Computed values

Experimentally, Cd0.5Zn0.5S0.5Se0.5 (wurtzite, P63mc) has a band gap of 2.43 eV (film, 300 K, optical transmission). With TASK, we obtain for monoclinic ZnCdSSe (space group Cm) (+0.5% equibiaxial strain in (001)) a computed lowest direct bandgap of 2.625 eV. Calculations on cubic TiPtSi (space group F-43m) (external pressure of 2 GPa) with r²SCAN yield a min. optical phonon freq. at Γ (imag. as negative) of 262.1 cm^-1, a directionally averaged lattice thermal conductivity κ_L at 300 K of 31.40 W/mK and a directionally averaged lattice thermal conductivity at 300 K without isotope scattering of 32.93 W/mK. Calculations on orthorhombic ZrTaW2Si2 (space group Fmm2) with MACE-MPA-0 (machine-learned potential) (remark: without LO-TO splitting) yield a maximum zone-center phonon frequency (no LO-TO splitting) of 288 cm^-1. With LDA+U, we obtain for KFeO6Cl (space group P312) a volume per atom of 12 Å3/atom. With HSE, we obtain for orthorhombic Au2GeTe3 (space group Imm2) a volume per atom of 30 Å3/atom. When NbB2 (P6/mmm) is measured, the electron–phonon coupling constant is 0.36 (polycrystal, by McMillan's formula, McMillan formula from calorimetric Tc and Debye temperature). When NbB2 (hexagonal, P6/mmm) is measured, the resistivity is 32 μΩ cm. Calculations on tetragonal NbB2 (space group I41/amd) with GGA-PBEsol yield a ρ_ph(300 K) in the ab plane of 8.200 μΩ cm, a phonon-limited resistivity along the c axis at 300 K of 8.861 μΩ cm, an EPC constant λ of 0.622 and a conduction-electron mean free path at 300 K of 7.848 nm. With GGA-PBEsol, we obtain for orthorhombic Pt2IrZn (space group Cmmm) a bulk modulus B_0 of 270 GPa. Calculations on tetragonal Cu2GaZn3 (space group P-4m2) (in the Cu2GaAl3 lattice) with r²SCAN yield an avg. NN distance r_NN of 2.478 Å and an average Zn-site bond length (4 nearest neighbors) of 2.483 Å. With WC, we obtain for Sc2SeS (space group P63/mmc) a density of electronic states g(E) within roughly 0.2 eV on either side of the Fermi level of 0.359 states/eV per atom. With LDA, we obtain for tetragonal Sc3Pd2Cu (space group P4/mmm) a volume per atom of 17 Å3/atom. With HSE, we obtain for tetragonal TaTiNb4Si4 (space group P4/m) (+0.5% equibiaxial strain in (001)) a min. optical phonon freq. at Γ (imag. as negative) of 97.28 cm^-1. Calculations on rhombohedral LiInO2 (space group R-3m) with r²SCAN yield a conduction-band effective mass of 0.36 m0. With PET-MAD-S 1.6 (machine-learned potential), we obtain for trigonal ZnCd2SSe2 (space group P3m1) a ΔE_f of -0.6 eV/atom. Calculations on trigonal Pd2PtIn3 (space group P-3m1) with HSE12s yield a min. optical phonon freq. at Γ (imag. as negative) of 50.04 cm^-1. With GGA-PBEsol, we obtain for SrPd2Al3 (space group P6/mmm) (on the lattice of SrCu2Al3) (remark: without LO-TO splitting) a maximum zone-center phonon frequency (no LO-TO splitting) of 417 cm^-1. Calculations on rhombohedral BSiPN4 (space group R3) (+1.5% equibiaxial strain in (10-10)) with GGA-PBEsol yield a min. optical phonon freq. at Γ (imag. as negative) of 211.7 cm^-1, an average ε_∞ of 3.829 and an orientationally averaged refractive index in the long-wavelength limit of 1.957. With vdW-DF-cx, we obtain for triclinic SnPbAuBr7 (space group P1) (remark: doubtful: it includes the strain energy of another functional's geometry) a ΔE_f of -0.8 eV/atom. Calculations on orthorhombic Hf3TiN4 (space group Pmmm) with r2SCAN-L yield a volume per atom of 11 Å3/atom. Calculations on rhombohedral Au2CuZn4 (space group R-3m) with GGA-PBEsol yield a computed band gap of 0.0 eV. Calculations on SrZnC2O6 (space group R-3) with DD-RSH-CAM yield a computed lowest direct bandgap of 9.422 eV. With PET-OMAD-S (machine-learned potential), we obtain for delafossite AgGaO2 (space group R-3m) (+2% [11-20] uniaxial strain, lateral dimensions fixed) a strain energy of 3.256 meV/atom and a longitudinal stress in uniaxial tension (+) or compression (−) of 4.284 GPa. Calculations on tetragonal B2PAs (space group I-42d) with AM05 yield a computed band gap of 1.1 eV. With SevenNet-l3i5 (machine-learned potential), we obtain for cubic La3YO (space group Pm-3m) a ΔE_f of -1.1 eV/atom. Calculations on tetragonal K2MgSiS4 (space group I-42m) with r²SCAN yield a hole eff. mass (directional harmonic avg.) of 1.408 m0.